{"compound": "C2 Ga13", "space_group": "R-3m", "method": "r2SCAN meta-GGA", "average volume per atom [Å3/atom]": 19.4}
{"compound": "Cd3ZnSSe3", "space_group": "Amm2", "method": "r2SCAN meta-GGA", "average volume per atom [Å3/atom]": 26.2}
{"compound": "Ag2 Au4 Pd5", "space_group": "P-1", "method": "EAM (force field)", "average volume per atom [Å3/atom]": 15.9}
{"compound": "Si6 Ta1 V1 W1", "space_group": "Fmm2", "method": "r2SCAN meta-GGA", "average volume per atom [Å3/atom]": 13.5}
{"compound": "In1 Li1 Nb2 Ru4", "space_group": "P4/mmm", "method": "GGA-PBEsol", "average volume per atom [Å3/atom]": 14.8}
{"compound": "BaIrAs2", "space_group": "Cmcm", "method": "r2SCAN meta-GGA", "average volume per atom [Å3/atom]": 23.0}
{"compound": "La1 O1 Pb1", "space_group": "P4/nmm", "method": "r2SCAN meta-GGA", "average volume per atom [Å3/atom]": 24.3}
{"compound": "Ru5 Si4 Ti1", "space_group": "P4/mmm", "method": "r2SCAN meta-GGA", "average volume per atom [Å3/atom]": 12.8}
{"compound": "Hf1 In1 Zr4", "space_group": "P2/m", "method": "GGA-PBEsol", "average volume per atom [Å3/atom]": 21.7}
{"compound": "Hf3 S2 Se6 Ta1", "space_group": "P2/m", "method": "HSE06+D3(BJ)", "average volume per atom [Å3/atom]": 22.1}
{"compound": "Hf6 Mn1 Pd4 Ti1", "space_group": "I4mm", "method": "r2SCAN meta-GGA", "remark": "not the ground state; doubtful", "average volume per atom [Å3/atom]": 18.4}
{"compound": "Rb1 Sb1", "space_group": "P212121", "method": "GGA-PBEsol", "average volume per atom [Å3/atom]": 41.8, "experimental value": "volume 42.17 Å³/atom (diffraction)"}
{"compound": "Ag4 Cu1", "space_group": "P4/mmm", "method": "r2SCAN+D3(BJ)", "average volume per atom [Å3/atom]": 15.7}
{"compound": "Cu1 Ga1 U1", "space_group": "P63/mmc", "method": "PET-OMat-S (machine-learned potential)", "average volume per atom [Å3/atom]": 17.7}
{"compound": "Rb2KRhF6", "space_group": "Fm-3m", "method": "HSE06 hybrid DFT", "average volume per atom [Å3/atom]": 18.0, "experimental value": "volume 17.48 Å³/atom (diffraction)"}
{"compound": "Co1 Fe3 Pt4", "space_group": "P4/mmm", "method": "PET-OMat-S (machine-learned potential)", "average volume per atom [Å3/atom]": 13.9}
{"compound": "Cu2 Fe4 Hf1 Zr3", "space_group": "P1", "method": "GGA-PBEsol", "average volume per atom [Å3/atom]": 15.0}
{"compound": "Ac1 Na1 Pb2 S1 Se3", "space_group": "Imm2", "method": "HSE06 hybrid DFT", "average volume per atom [Å3/atom]": 28.9}
{"compound": "As2 Ca1 Sr1 Zn1", "space_group": "Cmc21", "method": "r2SCAN meta-GGA", "average volume per atom [Å3/atom]": 25.1}
{"compound": "MoW3Pt8", "space_group": "C2/m", "method": "r2SCAN meta-GGA", "average volume per atom [Å3/atom]": 15.2}
{"compound": "Mn2 S6 Sn1", "space_group": "C2/m", "method": "r2SCAN+rVV10", "average volume per atom [Å3/atom]": 19.9}
{"compound": "Tl2PtCl6", "space_group": "Fm-3m", "method": "PET-OMat-S (machine-learned potential)", "average volume per atom [Å3/atom]": 28.5, "experimental value": "volume 25.79 Å³/atom (diffraction)"}
{"compound": "Nb1 O6 Ta3", "space_group": "P-1", "method": "r2SCAN meta-GGA", "average volume per atom [Å3/atom]": 13.7}
{"compound": "zinc-blende ZnS", "method": "PBEsol+D3(BJ)", "average volume per atom [Å3/atom]": 18.7, "experimental value": "volume 19.84 Å³/atom (diffraction)"}
{"compound": "Ba2 Sb2 Sr1", "space_group": "P-3m1", "method": "GGA-PBEsol", "average volume per atom [Å3/atom]": 41.0}
{"compound": "Ba1 S2 Se1 Y2", "space_group": "C2/m", "method": "r2SCAN meta-GGA", "average volume per atom [Å3/atom]": 25.2}
{"compound": "CdHg2S3", "space_group": "Imm2", "method": "r2SCAN+rVV10", "average volume per atom [Å3/atom]": 25.4}
{"compound": "cotunnite-type zirconium(IV) oxide", "space_group": "Pnma", "method": "MACE-MPA-0 (machine-learned potential)", "average volume per atom [Å3/atom]": 10.6, "experimental value": "ZrO2 (P21/c): volume 11.70 Å³/atom (diffraction)"}
{"compound": "Ni6Zn8Ga", "space_group": "R-3", "method": "r2SCAN meta-GGA", "average volume per atom [Å3/atom]": 13.4}
{"compound": "AuSn4Sb3", "space_group": "Pmn21", "method": "GGA-PBEsol", "average volume per atom [Å3/atom]": 34.4}
{"compound": "Ag1 Ni3 Sn3", "space_group": "Cm", "method": "r2SCAN meta-GGA", "average volume per atom [Å3/atom]": 17.2}
{"compound": "Mg2Zn2SiGeO8", "space_group": "Cm", "method": "rigid-ion Morse (force field)", "average volume per atom [Å3/atom]": 11.7}